Calculated properties

According to DFT (PBEsol), Cd4Te3O (P-43m, cubic) has a bulk modulus B of 51 GPa.
At the HSE06 hybrid DFT level, InO (I4/mmm, tetragonal) shows a theoretical E_gap of 1.6 eV.
At the PET-OMAD-S (machine-learned potential) level, AgInGa (Ima2, orthorhombic) (remark: without LO-TO splitting) shows a top zone-centre optical mode of 194 cm-1.
At the LDA+U level, Sr2AlBiO6 (I4/m) shows a theoretical direct band gap of 0.861 eV.
According to r2SCANh, Ca6Se3O2 (C2/m) has a theoretical E_gap of 0.7 eV.
According to RPA@r2SCAN, Mg2Sc2N2SO (I4/mmm) (remark: doubtful: the cell and its end members may not have kept one structure) has a formation energy referenced to the P4/mmm phases of MgScNO and MgScNS of 51.78 meV/atom.
At the HSE06 hybrid DFT level, BeCu2 (I4/mmm, tetragonal) shows a bulk modulus B of 138 GPa.
At the r2SCAN meta-GGA level, AgInGeTeS3 (P1, triclinic) shows a me* of 0.23 m_0.
According to PET-MAD-S 1.6 (machine-learned potential), Lu4SnN2S (P-6m2, hexagonal) has an E_f of -1.7 eV per atom.
At the mBEEF level, Ti2VNi (P4/mmm, tetragonal) shows a DOS near EF (about ±0.2 eV) of 1.096 states/eV per atom and an average vF of 3.136 10⁵ m/s.
According to DFT (PBEsol), CdB2GeO6 (R-3, rhombohedral) has a theoretical E_gap of 3.5 eV.
According to optPBE-vdW, Ge3Si11 (R3m, rhombohedral) has a me* of 0.27 m_0.
At the r2SCAN+rVV10 level, ZnP2 (P-3m1, trigonal) (with the lattice vectors of HgP2) shows a theoretical E_gap of 0.0 eV. In experiments on unstrained ZnP2 (P41212), the band gap is 2.18 eV (single crystal, 293 K).
According to HSE06 hybrid DFT, CaMgSe2 (P4/mmm) has a theoretical E_gap of 2.1 eV.
At the DFT (PBEsol) level, Cd2In2O5 (R3m, rhombohedral) shows an average volume per atom of 15 A^3/atom.
At the HSE06 hybrid DFT level, VMo3N4 (P-6m2) shows a theoretical E_gap of 0.0 eV.